Na2SiSe3 [Cmc21], +1% biaxial strain in the (001) plane by HSE → calculated VBM–CBM gap 3.13 eV
ordered Ge0.4Sn0.6S1.2Se0.8 [P3m1], at the lattice parameters of Ti2Sn3S6Se4 by HSE06+D3(BJ) → calculated VBM–CBM gap 0.86 eV
ordered Mg0.25Cd0.75S0.25Se0.75 [P3m1], (0001) biaxial strain, ε = -3% by HSE → calculated VBM–CBM gap 1.91 eV
NbAs (niobium arsenide) [I41md], -2.25% axial strain along [110] at fixed cross-section by r²SCAN → calculated VBM–CBM gap 0.00 eV [observed: unstrained NbAs (I41md): band gap 0 eV (a metal, no gap)]